[r²SCAN+rVV10] C20H56Br (space group Cmm2): volume = 10 Å³ per atom
[r²SCAN+D4] Ta4C3S2 (space group P-3m1): volume = 14 Å³ per atom
[r²SCAN] LiMgAs (space group I-4m2): volume = 19 Å³ per atom
[r²SCAN] Be2GaC (space group R-3m): volume = 11 Å³ per atom
[r²SCAN] La4Ti3O12 (space group R-3): volume = 12 Å³ per atom; vs lab value: volume 12.33 Å³/atom (diffraction)
[r²SCAN+rVV10] Sr3PbS4 (space group Pm-3m): volume = 27 Å³ per atom
[r²SCAN] Ho8Th (space group I4/mmm): volume = 31 Å³ per atom
[r²SCAN+rVV10] AgMgBeAlTe4 (space group I-4): volume = 29 Å³ per atom
[r²SCAN] Bi2O2S (space group Pnnm): volume = 18 Å³ per atom
[r²SCAN+rVV10] BaHfSe3 (space group P6_3/mmc): volume = 28 Å³ per atom
[HSE] In6MoO12 (space group R-3): volume = 12 Å³ per atom
[r²SCAN] InCrS3 (space group R-3): volume = 20 Å³ per atom